Simulation summary

According to GGA-PBEsol, HgIn2Te4 (space group I-42m) has a volume of 34.2 Å³ per atom. In the lab, HgIn2Te4 (I-4) shows a volume of 33.81 Å³/atom (diffraction).